Computed values

Task: estimate the PET-OMAD-S (machine-learned potential) result for ZrHf2Se6 in P-3m1.
Answer: average volume per atom 23 Å³/atom

Q: What does PBEsol give for ordered Ga1.5Al0.5O3 in R32?
A: The formation energy from the elements is -2.2 eV atom⁻¹.

Task: estimate the PBEsol result for ordered Sn0.25Ge0.25Si0.5O2 in Pmmm.
Answer: conduction-band effective mass 0.30 m0

Q: What does r2SCAN give for IrGe in Pnma (-0.5% biaxial strain in the (001) plane)?
A: The a-axis lattice constant is 5.542 angstrom, the cell parameter along the b axis is 3.577 angstrom, the unit-cell edge length c is 6.303 angstrom, the density is 14.08 g/cm3, the ⟨dNN⟩ is 2.483 angstrom and the shortest Ir–neighbor distance in the first coordination shell is 2.483 angstrom.
Measurements on IrGe (Pnma) find a = 5.611, b = 3.49, c = 6.281 Å (diffraction, on the paper's own axes).

Q: What does LDA give for ordered GeS0.5Se0.5 in R3m?
A: The average volume per atom is 20 Å³/atom.

Q: What does PBEsol give for simple cubic germanium in Pm-3m?
A: The average DOS within approximately ±0.2 eV of the Fermi level is 0.465 states/eV per atom, the average electron speed at the Fermi level is 14.26 10⁵ m/s, the VRH shear modulus G is 24.02 GPa, the Young's modulus E in the Hill approximation is 65.39 GPa, the c11 is 176.4 GPa and the c12 is 29.60 GPa.
In the lab, Ge (Fd-3m) shows a shear modulus of 55.3 GPa and a Young's modulus of 132 GPa.

Q: What does PBEsol give for Pt3Ru3Ce2B4 in P6/mmm (+0.75% uniaxial deformation along [0001])?
A: The a-axis lattice constant is 5.640 angstrom, the unit-cell edge length c is 5.865 angstrom, the density is 12.46 g/cm3, the ⟨dNN⟩ is 2.267 angstrom, the shortest Ce–neighbor distance in the first coordination shell is 2.711 angstrom and the longest Ce–neighbour distance in the first coordination sphere is 2.711 angstrom.

Task: estimate the PBEsol result for PtSi (platinum silicide) in Fm-3m (remark: doubtful: it includes the strain energy of another functional's geometry).
Answer: relative energy vs. the Pnma polymorph 372.8 meV/atom

Task: estimate the PBE result for a sheet of ReMoS3Se.
Answer: a-axis lattice constant 3.171 angstrom, cell parameter along the b axis 5.564 angstrom, ⟨dNN⟩ 2.418 angstrom, thickness excluding van der Waals radii 3.436 angstrom, shortest Re–neighbor distance in the first coordination shell 2.374 angstrom and longest Re–neighbour distance in the first coordination sphere 2.519 angstrom

Q: What does vdW-DF give for WC-type tantalum nitride (uniaxial [1-100] strain of +2.4%, laterally clamped) (remark: without LO-TO splitting)?
A: The highest-frequency Γ mode without LO–TO splitting is 493 1/cm.

Q: What does PBEsol+D3(BJ) give for ordered Si0.5Ge2.5N4 in Pm (+0.75% shear, axes [010] and [001])?
A: The conduction-band effective mass is 0.27 m0.

Q: What does r2SCAN+rVV10 give for SnHfPb2O6 in P4/mmm (remark: doubtful)?
A: The direction-averaged hole mass mh (harmonic mean) is 1.596 m0.

Task: estimate the SevenNet-0 (machine-learned potential) result for Cs2AuInBr6 in Fm-3m (on the lattice of Cs2AgInBr6).
Answer: lowest q = 0 optical phonon frequency ν_opt (minus sign if imaginary) -71.66 1/cm

Q: What does PBEsol give for V2F in Fmmm?
A: The lowest q = 0 optical phonon frequency ν_opt (minus sign if imaginary) is 160.5 1/cm.

Task: estimate the SCAN result for TiAl2SrO6 in I-42m.
Answer: conduction-band effective mass 1.40 m0

Q: What does r2SCAN give for cubic germanium selenide?
A: The formation energy from the elements is -0.1 eV atom⁻¹.
When GeSe (Pnma) is measured, the formation enthalpy is -50.3 kJ/mol, or -0.26066 eV/atom (298.15 K).

Q: What does PBE give for δ′-Ti2N in I41/amd?
A: The average volume per atom is 13 Å³/atom.
Measurements on Ti2N (I41/amd) find a volume of 12.58 Å³/atom (diffraction).

Q: What does r2SCAN give for NiCo2Ge in Fm-3m?
A: The net magnetization is 0.9 μB/atom.

Q: What does PBE give for NiSe in Fm-3m?
A: The average DOS within approximately ±0.2 eV of the Fermi level is 0.717 states/eV per atom and the average electron speed at the Fermi level is 7.109 10⁵ m/s.

Task: estimate the LDA result for CsCl-type rubidium fluoride.
Answer: average volume per atom 17 Å³/atom
When RbF (Fm-3m) is measured, the volume is 22.43 Å³/atom (diffraction).

Q: What does r2SCAN give for stishovite (silica) (remark: doubtful: it includes the strain energy of another functional's geometry)?
A: The relative energy vs. the C2221 polymorph is 133.9 meV/atom.

Task: estimate the PBEsol result for Al2InP2As in Imm2 (remark: without LO-TO splitting).
Answer: highest-frequency Γ mode without LO–TO splitting 415 1/cm

Q: What does PBEsol give for Ti2CO2 in I-4m2 (at a pressure of 3 GPa)?
A: The lowest q = 0 optical phonon frequency ν_opt (minus sign if imaginary) is 153.9 1/cm.

Task: estimate the PBEsol result for K3As (potassium arsenide) in Fm-3m ((110) biaxial strain, ε = +2%).
Answer: energy relative to the unstrained structure 2.577 meV/atom and direction-averaged in-plane stress σip (positive for tension) 0.627 GPa

Task: estimate the AM05 result for ordered BaZr0.5Ti0.5O3 in Fm-3m (-0.5% uniaxial deformation along [110]).
Answer: average volume per atom 14 Å³/atom

Q: What does PBEsol give for Si3C in P-4m2 ((001) biaxial strain, ε = +1.2%)?
A: The average DOS within approximately ±0.2 eV of the Fermi level is 0.124 states/eV per atom, the energy relative to the unstrained structure is 2.652 meV/atom and the direction-averaged in-plane stress σip (positive for tension) is 2.639 GPa.

Q: What does PBEsol give for Pb2Si6CGe7 in P3m1?
A: The a-axis lattice constant is 3.905 angstrom, the unit-cell edge length c is 26.47 angstrom, the density is 5.241 g/cm3, the ⟨dNN⟩ is 2.352 angstrom, the shortest C–neighbor distance in the first coordination shell is 1.901 angstrom and the longest C–neighbour distance in the first coordination sphere is 1.901 angstrom.

Task: estimate the PBEsol result for wurtzite gallium nitride in P63mc.
Answer: theoretical Eg (direct) 1.897 eV
Measurements on it find a band gap of 3.39 eV (300 K).

Task: estimate the PET-OMat-S (machine-learned potential) result for a sheet of SnVSe4 (uniaxial strain of +2% parallel to the shortest primitive vector).
Answer: energy relative to the unstrained structure 2.001 meV/atom and uniaxial stress (tension positive) 0.789 N/m

Task: estimate the PBEsol result for GeZrO4 in R-3m (on the lattice of HfZrO4).
Answer: direction-averaged hole mass mh (harmonic mean) 1.000 m0

Task: estimate the PBEsol result for TiTaC2 in R-3m (+1.6% uniaxial strain along [1-100]).
Answer: average volume per atom 11 Å³/atom

Task: estimate the LDA result for SrLaFe2O6 in P4/mmm (spins ferromagnetic).
Answer: net magnetization 0.6 μB/atom